DFT results

With r2SCAN+D4, we obtain for MgCdSeTe (space group Cc) a volume of 30.5 A^3/atom.

Calculations on Li$_2$MgH$_4$ (space group I4/mmm, tetragonal) with SCAN0 yield a volume of 10.1 A^3/atom.

Calculations on LiAgIn$_2$Se$_4$ (space group I-4, tetragonal) with HSE06 yield a volume of 27.3 A^3/atom.

Calculations on InAl$_2$Sn (space group Fm-3m, cubic) with r2SCAN yield a volume of 21.9 A^3/atom.

With Tersoff (force field), we obtain for SiGe (space group P6$_3$mc, hexagonal) (+0.5% biaxial strain in the (10-10) plane) a volume of 21.4 A^3/atom.

Calculations on MgHg$_3$ZnTe$_5$ (space group R3m, rhombohedral) (at 4.5 GPa) with PET-OMat-S (machine-learned potential) yield a volume of 31.6 A^3/atom.

With LAK, we obtain for Ba$_2$SiO$_4$ (space group I4/mmm, tetragonal) a volume of 14.4 A^3/atom. Experiment gives Ba2SiO4 (Pnma) a volume of 15.84 Å³/atom (diffraction).

Calculations on CaI2 (space group P42/mnm) with WC yield a volume of 41.3 A^3/atom.

With PET-OMat-S (machine-learned potential), we obtain for L12 CrPt$_3$ (space group Pm-3m, cubic) (+0.75% biaxial strain in the (110) plane) a volume of 15.1 A^3/atom. As measured, unstrained CrPt3 (Pm-3m) has a volume of 14.52 Å³/atom (diffraction).

Calculations on YScIn$_2$N$_4$ (space group P4/mmm, tetragonal) with r2SCAN yield a volume of 12.9 A^3/atom.

With PBEsol, we obtain for HfAl$_5$ (space group Cmmm, orthorhombic) (+2% uniaxial strain along [001]) a volume of 16.8 A^3/atom.

Calculations on GeF$_4$ (space group I-43m, cubic) (at 2 GPa) with vdW-DF3-opt1 yield a volume of 13.5 A^3/atom. As measured, GeF4 (I-43m) at ambient pressure has a volume of 16.50 Å³/atom (diffraction).

With PET-OMat-S (machine-learned potential), we obtain for GaAl$_4$N$_5$ (space group R3m, rhombohedral) a volume of 10.9 A^3/atom.

Calculations on Ag$_2$CuSn (space group Pmmm, orthorhombic) with PET-OMat-S (machine-learned potential) yield a volume of 17.9 A^3/atom.

Calculations on RbCa$_2$BO$_3$Br$_2$ (space group R32, rhombohedral) with r2SCAN yield a volume of 29.5 A^3/atom.

With HSE06, we obtain for GaAlNP (space group P3m1, trigonal) (-0.75% uniaxial strain along [11-20]) a volume of 15.2 A^3/atom.